First-principles data

Within revTPSS, magnesium monoxide (space group Fm-3m, no. 225) is found to have a volume of 9 Å^3/atom. As measured, it has a volume of 9.34 Å³/atom (296 K, diffraction). Within DFT (PBEsol), calcium zinc antimonide (CaZn2Sb2) (space group P-3m1, no. 164) (-1% (0001) biaxial strain) is found to have a volume of 24 Å^3/atom. In the lab, unstrained CaZn2Sb2 (P-3m1) shows a volume of 25.50 Å³/atom (diffraction). Within PW91, OsS2 (space group P42/mnm) is found to have a volume of 18 Å^3/atom. In experiments on OsS2 (Pa-3), the volume is 14.79 Å³/atom (diffraction). Within DFT (PBEsol), yttrium scandium gallium nitride (YScGaN3) (space group P3m1, no. 156) is found to have a volume of 12 Å^3/atom. Within DFT (PBEsol), AuGaPAs (space group P3m1) is found to have a volume of 22 Å^3/atom. Within DFT (PBEsol), magnesium zinc selenide (MgZn2Se3) (space group I-4m2, no. 119) is found to have a volume of 24 Å^3/atom. Within DFT (PBEsol), D022 vanadium trialuminide is found to have a volume of 14 Å^3/atom. B2 ScPt (space group Pm-3m) was studied in DFT (PBEsol), where its volume equals 17 Å^3/atom. In the lab, it shows a volume of 17.48 Å³/atom (diffraction). AlAs2Ga2N (space group I-4m2, no. 119) was studied in DFT (PBE), where its volume equals 19 Å^3/atom. Within DFT (PBEsol), Al3InN4 (space group Cm) is found to have a volume of 12 Å^3/atom. Within MACE-MPA-0 (machine-learned potential), C54 titanium disilicide (space group Fddd, no. 70) (+1% (001) biaxial strain) is found to have a volume of 14 Å^3/atom. When unstrained TiSi2 (Fddd) is measured, the volume is 14.14 Å³/atom (diffraction). antiperovskite Ca3GeN was studied in PW91, where its volume equals 22 Å^3/atom. Measurements on Ca3GeN (Pm-3m) find a volume of 21.53 Å³/atom (diffraction). otavite (cadmium(II) carbonate) (under 12 GPa) was studied in DFT (PBEsol), where its volume equals 10 Å^3/atom. Experiment gives CdCO3 (R-3c) at ambient pressure a volume of 11.39 Å³/atom (diffraction). AlB2-type magnesium diboride (space group P6/mmm, no. 191) was studied in PET-OMat-S (machine-learned potential), where its volume equals 10 Å^3/atom. In the lab, it shows a volume of 9.68 Å³/atom (diffraction). cubic BaF2 (space group Fm-3m) (+1.2% uniaxial strain along [001]) was studied in DFT (PBEsol), where its volume equals 20 Å^3/atom. As measured, unstrained BaF2 (Fm-3m) has a volume of 19.86 Å³/atom (diffraction). Within PET-OMAD-S (machine-learned potential), ordered Ga0.5In0.5N (space group I-42d, no. 122) is found to have a volume of 13 Å^3/atom.